SrHfO3 (strontium hafnium oxide) (space group #63) was studied in DFT (PBEsol), where its lowest optical phonon at the zone centre (negative if imaginary) equals -76.40 cm⁻¹, its mean electronic relative permittivity equals 4.440 and its long-wavelength refractive index (mean over directions) equals 2.107.
Mn3AlC (manganese aluminum carbide) (space group #221) (at 10 GPa) was studied in DFT (PBEsol), where its density of states within about 0.2 eV of the Fermi level equals 0.712 states/eV per atom, its spin polarisation near the Fermi level equals -36.63 % and its largest spin moment on one atom equals 1.182 μB. When Mn3AlC (perovskite type, Pm-3m) at ambient pressure is measured, the ordered moment is 1.25 μB (for Mn).
Within DFT-LDA, GeBi2Te4 (space group #166) (remark: without LO-TO splitting) is found to have a top optical phonon of 153 cm⁻¹. As measured, it has a highest zone-centre phonon of 159.8 cm⁻¹ (single crystal, 4 K, Raman scattering).
NaCuSe (space group P4/nmm) was studied in PET-OMat-S (machine-learned potential), where its volume equals 19.2 Å³ per atom. As measured, NaCuSe (P4/nmm) has a volume of 19.11 Å³/atom (diffraction).
HfTi3O8 (hafnium titanium oxide) (space group #115) ((100) in-plane biaxial strain of +0.5%) was studied in SevenNet-0+D3(BJ) (machine-learned potential), where its energy relative to the unstrained cell equals 0.528 meV/atom and its mean in-plane stress, positive in tension equals 1.371 GPa.
Within DFT (PBEsol), the Co-Ga-Al compound Co2GaAl (space group #123) (uniaxial ε_[110] = +3%, ε⊥ = 0) is found to have a density of states within about 0.2 eV of the Fermi level of 0.543 states/eV per atom, a mean Fermi velocity of 2.515 10⁵ m/s, an energy relative to the unstrained cell of 10.33 meV/atom and a uniaxial stress, positive in tension of 9.650 GPa.
A free-standing 2D crystal of VOBr (in-plane εxx = εyy = -0.75%) was studied in HSE06 hybrid DFT, where its net moment equals 0.67 μB per atom.
LaLuO3 (lanthanum lutetium oxide) (space group #156) was studied in r2SCAN meta-GGA (remark: doubtful), where its mean electron mass equals 1.23 electron masses.
C15 MgZn2 (space group Fd-3m) was studied in r2SCAN+SOC, where its density of states at the Fermi level equals 0.213 states/eV per atom.
WMoN2 (tungsten molybdenum nitride) (space group #25) (uniaxial strain ε = +1.5% along [010]) was studied in DFT (PBEsol), where its lowest optical phonon at the zone centre (negative if imaginary) equals 92.59 cm⁻¹.
the W-Mo compound W5Mo2 (space group #69) ((001) plane strained biaxially by +3%, remaining dimensions unchanged) was studied in DFT (PBE), where its mean distance to the nearest neighbour equals 2.781 Å, its shortest distance from Mo to its first shell of neighbours equals 2.778 Å and its longest distance from Mo to its first shell of neighbours equals 2.834 Å.
Within DFT (PBEsol), SnSi2O6 (space group C2) (remark: doubtful) is found to have a hole mass (harmonic mean over directions) of 3.140 m_e.
cubic perovskite SnSrO3 was studied in DFT (PBE), where its density equals 6.074 g/cm³, its mean distance to the nearest neighbour equals 2.226 Å, its lattice constant a equals 4.112 Å and its mean distance from the Sn site to its 6 nearest neighbours equals 2.056 Å. Measurements on SnSrO3 (perovskite, Pnma) find a density of 6.434 g/cm³ (from unit-cell volume).
Ga2NAs (space group #160) was studied in DFT (PBE), where its density equals 5.438 g/cm³, its mean distance to the nearest neighbour equals 2.117 Å, its lattice constant a equals 3.634 Å, its lattice constant c equals 18.30 Å and its mean distance from the N site to its 4 nearest neighbours equals 2.115 Å.
TaNbO5 (space group P2/m) was studied in DFT (PBEsol) (remark: doubtful), where its mean electron mass equals 0.42 electron masses.
Within DFT-LDA, CeO2 (cerium oxide) (space group #136) is found to have a static permittivity of 23.7. Experiment gives CeO2 (cubic, Fm-3m) a static permittivity of 26.
VAl3O6 (vanadium aluminum oxide) (space group #146) ((0001) in-plane biaxial strain of -3%) was studied in PET-OMat-S (machine-learned potential), where its energy relative to the unstrained cell equals 26.52 meV/atom and its mean in-plane stress, positive in tension equals -15.97 GPa.
Within r2SCAN+D3(BJ), Al4N3P (space group #156) (remark: doubtful: the cell may not be fully relaxed) is found to have an energy of formation of -0.75 eV per atom.
In3NPAs (space group #156) was studied in PET-MAD-S 1.6 (machine-learned potential), where its shear modulus (Hill average) equals 30.60 GPa, its Young's modulus (Hill average) equals 80.78 GPa, its elastic constant C11 equals 118.6 GPa, its elastic constant C12 equals 51.52 GPa, its elastic constant C13 equals 46.67 GPa and its elastic constant C33 equals 148.6 GPa.
alpha-quartz SiO2 (space group #154) ((0001) in-plane biaxial strain of -1%) was studied in DFT (PBE) (remark: doubtful: the differences between the cells may be largely numerical noise or rounding), where its mean electron mass equals 0.53 electron masses. When SiO2 (amorphous) is measured, the electron mass is 0.5 m_e (film, tunnelling effective mass, thermally grown thin oxide, Fowler-Nordheim tunnelling).
Within SCAN, rock-salt LiCl (space group Fm-3m) is found to have a computed smallest direct gap of 7.271 eV. Measurements on it find a band gap of 9.4 eV (NaCl structure).
Mn2YGe2C (space group #123) (shear strain of +0.75% between the [100] and [001] directions) was studied in MACE-MPA-0 (machine-learned potential), where its energy relative to the unstrained cell equals 0.162 meV/atom and its shear stress equals 0.488 GPa.
LiPbSi (lithium lead silicide) (space group #194) was studied in MACE-MPA-0 (machine-learned potential), where its volume equals 21.7 Å³ per atom.
Within HSE06@PBE, GaBaBO3H2 (space group #176) (in the unit cell of BaGaBO3F2) is found to have a computed band gap of 4.75 eV.
Within MACE-MPA-0 (machine-learned potential), In2Hf2O7 (indium hafnium oxide) (space group #12) is found to have a lowest optical phonon at the zone centre (negative if imaginary) of 45.53 cm⁻¹.
Mn3HgTe4 (space group P-43m) (at 2 GPa) was studied in DFT (PBEsol), where its largest spin moment on one atom equals 4.178 μB.
Within DFT (PBE), CdInAlO4 (cadmium indium aluminum oxide) (space group #160) (at 4.5 GPa) is found to have a lattice constant a of 3.323 Å, a lattice constant c of 27.11 Å, a density of 6.115 g/cm³, a mean distance to the nearest neighbour of 2.000 Å, a shortest distance from O to its first shell of neighbours of 1.843 Å and a longest distance from O to its first shell of neighbours of 2.217 Å.
Within DFT (PBE), hexagonal ZnSe ((10-10) in-plane biaxial strain of -1.2%) is found to have a volume of 23.3 Å³ per atom. When unstrained ZnSe (P63mc) is measured, the volume is 22.39 Å³/atom (diffraction).
4H-ZnS (space group #186) ((0001) in-plane biaxial strain of +0.8%) was studied in DFT (PBEsol), where its strain normal to the (0001) plane equals -0.518 %.
TiGeO4 (space group F-43m) (at 6 GPa) was studied in DFT (PBEsol) (remark: without LO-TO splitting), where its top optical phonon equals 1121 cm⁻¹.
Within DFT (PBEsol), Ru4GeSi3 (space group R3) (+1% biaxial strain in the (0001) plane) is found to have a volume of 13.4 Å³ per atom.
Within r2SCAN meta-GGA, the Mg-Ag-Cd compound MgAg2Cd (space group #225) is found to have a volume of 18.3 Å³ per atom. As measured, it has a volume of 18.29 Å³/atom (diffraction).